Computed values

orthorhombic Hf₂N₂Se [Immm]
functional: LDA
formation energy per atom: -1.82 eV atom⁻¹

TiTa4 [R-3m], -3.6% biaxial strain in the (0001) plane
functional: r2SCAN
unit-cell parameter a: 4.493 Å
cell length c: 14.76 Å
volumetric mass density: 14.90 g/cm³
nearest-neighbor distance averaged over all atoms: 2.771 Å
minimum first-shell coordination distance d_min of Ta: 2.766 Å
largest Ta–ligand distance in the first coordination shell: 2.998 Å

monoclinic V₆C₃N₂ [C2/m]
functional: PET-OMAD-S (machine-learned potential)
remark: without LO-TO splitting
maximum zone-center phonon frequency (no LO-TO splitting): 825 cm^-1

NbRhPtZn [I-4m2]
functional: SevenNet-0 (machine-learned potential)
lowest zone-centre optic mode frequency (negative when imaginary): 76.57 cm^-1

hexagonal Sc₂GeSe [P6₃/mmc]
functional: HSE06
lowest zone-centre optic mode frequency (negative when imaginary): 74.59 cm^-1

trigonal Ta₃TiC₂Sn₂ [P3m1]
functional: r2SCAN
mean atomic volume: 15.5 Å^3/atom

cubic Al₄N₃P [P4̄3m]
functional: PBEsol
lowest zone-centre optic mode frequency (negative when imaginary): 236.5 cm^-1
orientation-averaged phonon thermal conductivity at 300 K: 65.34 W/mK
average κ_L at 300 K (isotopically pure): 65.35 W/mK

hexagonal TiRhSn [P6₃/mmc]
functional: r2SCAN+D3(BJ)
formation energy per atom: -0.67 eV atom⁻¹

orthorhombic AgGaSeTe [I2₁2₁2₁]
functional: r2SCAN
remark: without LO-TO splitting
maximum zone-center phonon frequency (no LO-TO splitting): 226 cm^-1

Pd9AlIn2 [Immm]
functional: PET-MAD-S 1.6 (machine-learned potential)
remark: without LO-TO splitting
maximum zone-center phonon frequency (no LO-TO splitting): 235 cm^-1

monoclinic Sn₂PtS₄Se₂ [C2/m], +1% (100) biaxial strain, out-of-plane dimension fixed
functional: r2SCAN
theoretical E_g: 0.75 eV

CaGaInS4 [P4/nbm]
functional: r2SCAN
formation energy per atom: -1.19 eV atom⁻¹

triclinic CuAgHgGeSe₃Te [P1]
functional: LDA
mean atomic volume: 25.5 Å^3/atom

trigonal Ga₅AlN₆ [P3m1]
functional: GFN1-xTB (tight binding)
mean atomic volume: 12.8 Å^3/atom

tetragonal NaCdSb [P4/nmm]
functional: PET-OMat-S (machine-learned potential)
formation energy per atom: -0.30 eV atom⁻¹

CsCl-type ScRh
functional: r2SCAN
mean atomic volume: 16.7 Å^3/atom
experiment: volume = 16.45 Å³/atom (diffraction)

SrAl4S7 [C2/c], +2% uniaxial strain along [010], other dimensions held
functional: DD-RSH-CAM
theoretical E_g: 4.68 eV

tetragonal Ti₄IrAu [P4/mmm]
functional: optB88-vdW
formation energy per atom: -0.56 eV atom⁻¹

LaMnSi3 [Fmm2]
functional: mBEEF
mean density of states in a window of roughly ±0.4 eV centred on E_F: 0.677 states/eV per atom

Si3Ge2Sn [P3m1], -2.4% uniaxial strain along [0001], other dimensions held
functional: SCAN+rVV10
strain energy: 7.326 meV atom⁻¹
uniaxial tensile stress (negative in compression): -4.384 GPa

monoclinic Li₂MgSnSe₄ [P2/m]
functional: WC
remark: doubtful: it includes the strain energy of another functional's geometry
formation energy per atom: -0.93 eV atom⁻¹

orthorhombic MgZn₂S₂Se [Imm2]
functional: PET-OMat-S (machine-learned potential)
isotropic shear modulus μ (Hill approximation): 25.23 GPa
modulus of elasticity (Hill average): 66.29 GPa
VRH Poisson's ratio: 0.314
longitudinal sound velocity v_l (polycrystalline): 5.012 km s⁻¹
shear sound speed (polycrystalline): 2.610 km s⁻¹
θ_D from the mean sound velocity: 309.0 K

tetragonal TaF₄ (tantalum tetrafluoride) [I4/mmm], (001) in-plane biaxial strain of -2%
functional: r2SCAN+D3(BJ)
unit-cell parameter a: 3.984 Å
cell length c: 7.845 Å
volumetric mass density: 6.855 g/cm³
nearest-neighbor distance averaged over all atoms: 1.931 Å
minimum first-shell coordination distance d_min of F: 1.891 Å
largest F–ligand distance in the first coordination shell: 1.992 Å

trigonal MoSi₄C₅ [P3m1]
functional: HSE06
theoretical E_g: 0.00 eV